Computed values

tetragonal Al3CoTi2 (space group P4/mmm, No. 123) / PBEsol (remark: without LO-TO splitting) / top zone-centre optical mode: 368 1/cm
tetragonal In2O5Sr2 (space group I-42m, No. 121) / PBEsol (remark: without LO-TO splitting) / top zone-centre optical mode: 635 1/cm
rhombohedral Cd2Mg3S3Se2 (space group R3m, No. 160) / PBEsol (remark: without LO-TO splitting) / top zone-centre optical mode: 360 1/cm
orthorhombic Au4InSn3 (space group Pmm2, No. 25) / r2SCAN (remark: without LO-TO splitting) / top zone-centre optical mode: 169 1/cm
rhombohedral CW2 (space group R-3m, No. 166) / HSE06 (remark: without LO-TO splitting) / top zone-centre optical mode: 712 1/cm
monoclinic Cd2MgTe3 (space group Cc, No. 9) / r2SCAN (remark: without LO-TO splitting) / top zone-centre optical mode: 254 1/cm
cubic OZn (space group F-43m, No. 216), -0.8% [110] uniaxial strain / optB86b-vdW (remark: without LO-TO splitting) / top zone-centre optical mode: 384 1/cm [measured: OZn (P63mc): highest zone-centre phonon 552 cm⁻¹ (the silent B1 mode, at 10 K, by inelastic neutron scattering, on a single crystal)]
tetragonal HfO8PbZr2 (space group I-42m, No. 121) / r2SCAN (remark: without LO-TO splitting) / top zone-centre optical mode: 687 1/cm
orthorhombic FrH2Pt (space group Cmcm, No. 63) / HSEsol (remark: without LO-TO splitting) / top zone-centre optical mode: 1654 1/cm
tetragonal BiCuOTe (space group P4/nmm, No. 129) / r2SCAN (remark: without LO-TO splitting) / top zone-centre optical mode: 375 1/cm
cubic InMg4NbO8 (space group F-43m, No. 216) / r2SCAN (remark: without LO-TO splitting) / top zone-centre optical mode: 796 1/cm
Y3Sc2In2N7 (space group I4/mmm) / SevenNet-l3i5 (machine-learned potential) (remark: without LO-TO splitting) / top zone-centre optical mode: 584 1/cm
rhombohedral Mg2PdSr (space group R3m, No. 160) / PBEsol (remark: without LO-TO splitting) / top zone-centre optical mode: 292 1/cm
CuInTe2 (space group I-42d), -3% uniaxial strain along [100], other dimensions held / PET-OMAD-S (machine-learned potential) (remark: without LO-TO splitting) / top zone-centre optical mode: 198 1/cm
orthorhombic Br4ClILa2 (space group Amm2, No. 38), under +1.2% shear between [010] and [100] / r2SCAN (remark: without LO-TO splitting) / top zone-centre optical mode: 214 1/cm
monoclinic AlCl2I (space group C2/m, No. 12), lattice fixed to that of GaCl2I / rVV10 (remark: without LO-TO splitting) / top zone-centre optical mode: 519 1/cm